First-principles data

formula & space group & case & method & calculated band gap [eV] & observed \\
\hline
Ag2AuCoO4 & Pm & - & PBEsol+U & 0.49 & - \\
Sc3Al2N5 & R-3m & +3% biaxial strain in the (0001) plane & evGW0@r2SCAN & 1.76 & - \\
Rb$_2$HOCl & P2$_1$/m & - & mTASK & 7.91 & - \\
Cu$_2$CdSiS$_4$ & I$\bar{4}$2m & - & HSE06 & 2.30 & Cu2CdSiS4 (Pmn21): optical gap = 2.52 eV (at an unstated temperature, by diffuse reflectance spectroscopy) \\
Cu4Si2S4TeSe & Cm & - & DD-RSH-CAM & 1.83 & - \\
RhPdAs & P4/nmm & - & LDA & 0.00 & - \\
K$_3$CuC$_4$N$_4$ & R3c & - & HSE06 & 5.63 & - \\
YSc$_2$Ni$_3$ & P4/mmm & - & r2SCAN & 0.00 & - \\
Ra$_2$LaSbO$_6$ & R$\bar{3}$ & ε = +1.5% along [11$\bar{2}$0], all other strain components zero & OFR2 & 3.91 & - \\
La$_2$AsSb & R$\bar{3}$m & - & HSE06 & 0.00 & - \\
LaYV$_2$O$_8$ & I$\bar{4}$m2 & external pressure of 6 GPa & HSE06 & 4.62 & - \\
LiNi & R$\bar{3}$m & lattice fixed to that of MgNi & vdW-DF-C09 & 0.00 & - \\
Ru3Zn & P-6m2 & +2% biaxial strain in the (10-10) plane, other dimensions held & HISS & 0.00 & - \\
BeZn$_2$CdSeTe$_3$ & Pm & - & HLE16 & 1.86 & - \\
Ti2Cu & I4/mmm & - & HSE06 & 0.00 & - \\
HfZr$_3$Pd$_2$ & P4mm & external pressure of 4 GPa & MS-B86bl & 0.00 & - \\